Computed values

We ran r2SCAN+U on ferrotapiolite (ferrous tantalate) and found that its volume is 11.6 Å³/atom. In experiments on FeTa2O6 (P42/mnm), the volume is 11.58 Å³/atom (diffraction).

We ran r2SCAN+U on Ba3Mn2MoO9 [R3m, rhombohedral] and found that its volume is 14.3 Å³/atom.

When Y2Fe5Ni3B2 [P6mm, hexagonal] is calculated with r2SCAN, the volume is 12.9 Å³/atom.

We ran r2SCAN+rVV10 on CuGaSiSe4 [I-4] and found that its volume is 22.8 Å³/atom.

We ran PBE on cadmium manganite (CdMn2O4) [I4_1/a, tetragonal] and found that its volume is 12.2 Å³/atom.

When ZnBe2N2 [P6_3mc, hexagonal] is calculated with r2SCANh, the volume is 8.1 Å³/atom.

When Sr3Fe2O5Br2 [I4/mmm, tetragonal] is calculated with PBE, the volume is 18.3 Å³/atom. As measured, Sr3Fe2O5Br2 (I4/mmm) has a volume of 16.56 Å³/atom (diffraction).

When Ca2(CN2)F2 [P-3m1] is calculated with r2SCAN, the volume is 14.1 Å³/atom.

We ran r2SCAN on K3Au5Si2 [P-3m1, trigonal] and found that its volume is 25.8 Å³/atom.

When KNbBr6 [I-4, tetragonal] is calculated with r2SCAN+rVV10, the volume is 33.5 Å³/atom.

We ran PBE on CoFeAlO4 [Imma, orthorhombic] and found that its volume is 10.2 Å³/atom.

When calcium magnesium nitride (CaMg2N2) [P-3m1, trigonal] is calculated with HSE06, the volume is 13.0 Å³/atom.